DFT results

[r2SCAN+rVV10] AlLiS2 (R-3m, no. 166): mass density = 2.59 g/cm3, energy relative to competing phases = 48 meV/atom, cohesive energy of the solid = 4.30 eV atom⁻¹
[r2SCAN] Ni2Lu3 (C2/m, no. 12): volume = 20.6 Å³ per atom
[r2SCAN+rVV10] Na2GeS3 (Cc, no. 9): elastic shear modulus = 12 GPa, modulus of elasticity = 31 GPa
[r2SCAN+U+rVV10] VPO4·H2O (C2/c, no. 15): mass density = 3.16 g/cm3, energy relative to competing phases = -19 meV/atom
[PBE] SnRu2TeS2 (P21): mass density = 7.46 g/cm3, energy relative to competing phases = 29 meV/atom, cohesive energy of the solid = 4.58 eV atom⁻¹
[HSE06] NbCuLiBr7 (C2/m, no. 12): computed lowest direct bandgap = 1.20 eV
[PBE] SbBO4 (I41/amd): mass density = 5.79 g/cm3, cohesive energy of the solid = 5.15 eV atom⁻¹
[r2SCAN+rVV10] CrOF (Pmmn, no. 59): volume = 10.7 Å³ per atom
[r2SCAN+U] TaMnO3F (Cc, no. 9): current spin polarization along the optimal direction = 0.0 %, largest altermagnetic band splitting = 0.00 eV, average AM spin splitting = 0.000 eV, energy gain of the most stable altermagnetic configuration over the lowest non-altermagnetic one = -0.5 meV per magnetic atom
[HSE06] Mg2VN3 (Cmc21): computed energy band gap = 3.06 eV
[r2SCAN] CaVO3 (C2/c): mass density = 3.55 g/cm3, energy relative to competing phases = 133 meV/atom, cohesive energy of the solid = 5.95 eV atom⁻¹ [expt.: CaVO3 (perovskite type, Pnma): density = 4.291 g/cm³ (X-ray cell volume)]
[HSE06] BiCs3O4 (I-42m, no. 121): computed lowest direct bandgap = 3.43 eV
[DD-r2SCANH with spin-orbit coupling] Li7N2Br (R-3m, no. 166): computed energy band gap = 3.26 eV
[r2SCAN] CrSe2 (Pnnm): mass density = 5.92 g/cm3, energy relative to competing phases = 40 meV/atom, cohesive energy of the solid = 3.50 eV atom⁻¹, DOS at the Fermi level = 0.13 per eV per atom
[r2SCAN] SnMg2S4 (I-42m, no. 121): mass density = 2.74 g/cm3 [expt.: SnMg2S4 (orthorhombic, Pnma): density = 3.237 g/cm³ (single crystal, calculated from X-ray cell)]
[r2SCAN] rhombohedral Cr2Se3 (R-3, no. 148): volume = 20.5 Å³ per atom [expt.: volume = 19.49 Å³/atom (diffraction)]
[HSE06] KNaSO4 (Ama2): net magnetic moment μ = 0.00 μ_B/atom
[r2SCAN] Co2CaB2 (I4/mmm, no. 139): mass density = 4.82 g/cm3, energy relative to competing phases = -15 meV/atom, cohesive energy of the solid = 5.13 eV atom⁻¹, DOS at the Fermi level = 0.16 per eV per atom
[r2SCAN+U fit to orders] Fe4Li2O7 (C2, no. 5), transition: Néel: θCW (fit to energies of magnetic configurations) = -1461 K
[PBE] IrFe (P4/mmm, no. 123): maximum local magnetic moment = 2.61 μ_B, magnetization = 0.00 T, modulus of the electron spin polarization P(EF) = 0.0 %, energetic preference for ferromagnetism over the lowest-lying alternative ordering = -125 meV per magnetic atom
[PBEsol+DMFT at 600 K, paramagnetic] Na2CrO3 (C2/m), double counting: following, kelvin: 600: paramagnetic DFT+DMFT gap = 0.0 eV, effective mass enhancement from dynamical mean-field theory = 4.9, DMFT electronic specific heat coefficient per formula unit = 73.0 mJ/(mol K²), largest dynamically screened local magnetic moment along a single axis in the paramagnetic phase (DMFT) = 2.0 μ_B, largest instantaneous local magnetic moment along one axis from DMFT = 2.35 μ_B
[r2SCAN] Sn2GdLi (Cmcm, no. 63): volume = 23.6 Å³ per atom
[G0W0@r2SCAN, before the exciton] MgKBr3 (Pm, no. 6): computed G₀W₀ quasiparticle gap (excitonic effects neglected) = 6.87 eV
[r2SCAN] Cu2MgO3 (Pmmn): mass density = 5.54 g/cm3, cohesive energy of the solid = 4.47 eV atom⁻¹